Calculated properties

HSE run on chalcopyrite BeGeAs2(110), film thickness 15.3 Å finished: IP = 5.40 eV
HSEsol run on Y2S2Se(010) (Immm), film thickness 10.7 Å finished: IP = 6.36 eV
N12-SX run on HCdOF, (010)-oriented film, ~11 Å thick, indexed on the ordered crystal's axes, outermost F replaced by Br finished: IP = 7.02 eV
TPSS run on GeSe (germanium selenide) (R-3m), isolated sheet, 2 ML finished: IP = 4.61 eV [experiment: GeSe (orthorhombic layered, Pnma): ionisation energy = 5.48 eV (XPS)]
GGA-PBEsol run on ScCrO3 (scandium chromite) (Pnma), (001)-oriented surface, film thickness 5.0 Å (remark: not the ground state) finished: IP = 4.53 eV
r2SCAN+D4 run on InCaCsBr6(11-20) (P312), film thickness 14.4 Å finished: IP = 6.95 eV
TASK run on Zr2Hf3S5Se5 (Cm), isolated sheet, 1 monolayer finished: IP = 6.25 eV
GGA-PBEsol run on KBr3 (potassium tribromide) (P-1), (001)-oriented surface, film thickness 14.0 Å finished: IP = 6.11 eV
r²SCAN run on InSbSe3 (Pnma), (100) surface, 10.1 Å film finished: IP = 5.80 eV
EV93 run on Pd2SeS3 (Pc), sheet, 2 layers finished: IP = 4.60 eV
r²SCAN run on HfPt2S3Se3, N substituting for S (site 2 of 3) in a sheet, 1 in 9 (remark: doubtful) finished: IP = 5.77 eV
HSE run on SrSiAs2, (110)-oriented film, ≈10-Å-thick layer, indices in the ordered crystal's lattice basis finished: IP = 4.62 eV